Computed values

We ran HSEsol on Y$_{2}$ZrO$_{5}$ (Pnma, #62) and found that its magnetic moment is 0.00 μB/atom.

We ran r2SCAN+D4 on laitakarite (Bi$_{4}$Se$_{3}$) and found that its volume is 30.9 Å³/atom. Measurements on it find a volume of 30.08 Å³/atom (diffraction).

When InAl15C8S8 (C2) is calculated with r2SCANh, the computed band gap is 2.60 eV.

When Ti$_{3}$Cu$_{4}$ (107) (I4/mmm, #139) is calculated with r2SCAN, the surface energy is 2.15 J/m2.

We ran r2SCAN on Y$_{8}$TcSi$_{7}$O$_{28}$ (P1, #1) (remark: the magnetic order is undecided) and found that its magnetic moment is 0.02 μB/atom.

When Na at an interstitial site ($\mathrm{Na_{i}}$) in velikite (Cu$_{2}$HgSnS$_{4}$) is calculated with a hydrogen-like model (on r2SCAN's band mass) (remark: a hydrogen-like estimate), the defect's donor level, below the conduction-band bottom is 0.00 eV and the defect's deepest level, from the nearer band edge is 0.00 eV.

We ran r2SCAN on Mn$_{3}$FeAl$_{4}$ (P4/mmm, #123) and found that its mean energy of a set of vacancies is 1.23 eV.

We ran r2SCAN on the (001) surface of RbO3 (P21) and found that its surface energy is 0.17 J/m2.

We ran r2SCAN on trirutile Ta$_{2}$VO$_{6}$ and found that its share of the equilibrium shape on {001} is 3.4 %.

We ran r2SCAN on LuPtP (Pnma) and found that its volume is 17.3 Å³/atom.

We ran RPBE on Zr$_{4}$AlSi (110) (I422, #97) (remark: on the second side of (110), with the saddle 2.04 eV below the gas) and found that its barrier to splitting gaseous N2 in RPBE is 0.00 eV.

We ran r2SCAN on Ti$_{8}$MnCu$_{3}$ (001) (P4/mmm, #123) and found that its adsorption energy of F by r2SCAN is -2.311 eV.

When LuNi$_{2}$Ge$_{2}$ (103) (I4/mmm, #139) (no spin) is calculated with r2SCAN+rVV10, the work function is 4.43 eV.

We ran band alignment in G0W0 (on r2SCAN's bands) on pyroxene-type BiGaO$_{3}$ (010) (remark: about 1.7 eV more on a face of like energy) and found that its ionisation energy by G0W0 at the most stable face is 5.87 eV and its electron affinity by G0W0 at the most stable face is 2.39 eV.

When VCoGe (111) (Pnma, #62) is calculated with r2SCAN, the surface energy is 2.17 J/m2.

We ran r2SCAN on a neutral Fe-site vacancy (VFe) in Fe$_{2}$Al$_{3}$ (I4/mmm, #139) (Fe-rich) and found that its formation energy is 0.73 eV.

When Fe4CoSiB2 (I4/mcm) is calculated with r2SCAN, the magnetic moment is 1.27 μB/atom. Experimentally, Fe4CoSiB2 (alloy, tetragonal Cr5B3 type, I4/mcm) has a saturation moment per atom of 0.905 μB (5 K, SQUID magnetometry).

We ran r2SCAN on LaMg12 (I4/mmm) and found that its volume is 24.2 Å³/atom.

When SrNb$_{2}$O$_{6}$ (strontium metaniobate) (Pm$\bar{3}$, #200) is calculated with r2SCAN+rVV10, the magnetic moment is 0.00 μB/atom.

When rocksalt lutetium monotelluride is calculated with r2SCAN+rVV10, the density is 9.26 g/cm³, the cohesive energy is 4.78 eV/atom and the states at Fermi level is 0.535 per eV per atom.

We ran r2SCAN+rVV10 on ZrCd$_{7}$Sn$_{8}$Sb$_{8}$As$_{8}$ (P1, #1) and found that its magnetic moment is 0.00 μB/atom.

When SrPb$_{3}$S$_{4}$ (Pm$\bar{3}$m, #221) is calculated with HSE06, the magnetic moment is 0.00 μB/atom.

We ran r2SCAN+rVV10 on MoRuP (Pnma, #62) and found that its shear modulus is 127 GPa and its Young's modulus is 332 GPa.

When PbMn$_{2}$F$_{6}$ (Pnma, #62) is calculated with r2SCAN+U, the magnetic moment is 0.00 μB/atom.

We ran r2SCAN on BiCd3O6 (R-3) and found that its shear modulus is 34 GPa and its Young's modulus is 94 GPa.

When As at an interstitial site ($\mathrm{As_{i}}$) in In$_{5}$SnSb$_{3}$Te (P1, #1) is calculated with a hydrogen-like model (on r2SCAN+rVV10's band mass) (remark: a hydrogen-like estimate), the defect's donor level, below the conduction-band bottom is 0.00 eV and the defect's deepest level, from the nearer band edge is 0.00 eV.

When ZnTe (zinc telluride) (no spin) is calculated with r2SCAN+rVV10, the volume is 28.1 Å³/atom. As measured, ZnTe (F-43m) has a volume of 28.08 Å³/atom (diffraction).

When SmMgPt (P$\bar{6}$2m, #189) is calculated with RPBE (remark: −0.91 eV on another face), the adsorption energy of NH2 by RPBE is -1.16 eV.

We ran a search for surface states (r2SCAN) on CaV$_{2}$O$_{6}$ (calcium metavanadate) (C2/m, #12) (face: (2 0 -1), atoms: as cut) and found that its computed part of the gap that surface states fill is 0.52 eV, its computed reach of filled surface states into the gap is 0.52 eV and its computed reach of empty surface states into the gap is 0.00 eV.

We ran r2SCAN on the (103) surface of Sc2ZrN3 (Immm) (remark: on (103), O next to Zr, H to N) and found that its energy of H2O's fragments side by side in r2SCAN is -1.17 eV.

When Sc$_{2}$ZnO (R$\bar{3}$m, #166) is calculated with r2SCAN, the density is 4.67 g/cm³, the energy above competing phases is 147 meV/atom, the cohesive energy is 4.78 eV/atom and the states at Fermi level is 0.53 per eV per atom.

When wurtsalt ZnZrN$_{2}$ (P3m1, #156) is calculated with r2SCAN+U, scaled to measurement, the energy of Mn²⁺'s emission from r2SCAN+U is 1.89 eV.